{"compound": "Ge5Si", "space_group": "No. 44", "system": "-3% [100] uniaxial strain", "method": "LDA", "calculated smallest direct gap [eV]": 0.747}
{"compound": "CoSi", "space_group": "No. 225", "method": "SevenNet-l3i5 (machine-learned potential)", "energy relative to the P213 structure [meV/atom]": 690.4}
{"compound": "ZrTi3NbN5", "space_group": "No. 107", "system": "(001) in-plane biaxial strain of +3%", "method": "GGA-PBE", "strain normal to the (001) plane [%]": -1.262}
{"compound": "Ga4Te3S", "space_group": "P3m1", "method": "PBE+D3", "formation energy [eV/atom]": -0.41}
{"compound": "KMoS2", "space_group": "No. 2", "system": "-1% [100] uniaxial strain", "method": "GGA-PBE", "electron effective mass [m_e]": 0.58}
{"compound": "ZrGeSi4N8", "space_group": "No. 160", "method": "PET-OMAD-S (machine-learned potential)", "elastic constant C44 [GPa]": 171.6, "Poisson's ratio (Hill average)": 0.215, "longitudinal speed of sound in a polycrystal [km/s]": 10.03, "transverse speed of sound in a polycrystal [km/s]": 6.040, "elastic Debye temperature [K]": 939.4}
{"compound": "Ge3Si5", "space_group": "R3m", "method": "GGA-PBE", "lattice constant a [Å]": 3.937, "lattice constant c [Å]": 38.55, "density [g/cm³]": 3.449, "mean distance to the nearest neighbour [Å]": 2.387}
{"compound": "β-WB", "experiment": "WB (I41/amd): volume = 10.27 Å³/atom (diffraction)", "method": "GGA-PBEsol", "volume [Å³/atom]": 10.3}